DFT results

crystal, symmetry, case, method, result, experiment
VCo3Se4, P-43m, -, DFT (LDA), lowest zone-center optical phonon frequency (negative if imaginary) 91.32 cm⁻¹, -
ScCdAu4, F-43m, -, MACE-MPA-0 (machine-learned potential), bulk modulus 100 GPa, -
tetragonal intermetallic BaNiZnAl₂, No. 107, -, rVV10+U, DOS within ~0.2 eV of EF 0.753 states/eV per atom, -
trigonal S₂Se₄Zr₃, No. 156, -, r2SCAN+rVV10, lowest zone-center optical phonon frequency (negative if imaginary) 21.76 cm⁻¹, -
monoclinic AsLa₄PSb₂, No. 10, +0.5% uniaxial strain along [001], rev-vdW-DF2, DOS within ~0.2 eV of EF 0.140 states/eV per atom, -
Ba2PdH4, I4/mmm, -, MACE-MPA-0 (machine-learned potential), elastic stiffness constant C11 66.49 GPa; elastic stiffness constant C12 14.50 GPa; elastic stiffness constant C13 23.34 GPa; elastic stiffness constant C33 40.90 GPa; elastic stiffness constant C44 -4.78 GPa, -
cubic intermetallic FeGa, No. 221, -, WC, volume 12 Å^3/atom, FeGa (R-3m): volume 13.33 Å³/atom (diffraction)
hcp Ni, P63/mmc, +4.5% shear strain between [1-100] and [11-20], r2SCAN+rVV10, calculated electronic band gap 0.0 eV, "unstrained Ni (Fm-3m): band gap 0 eV (a metal, no gap)"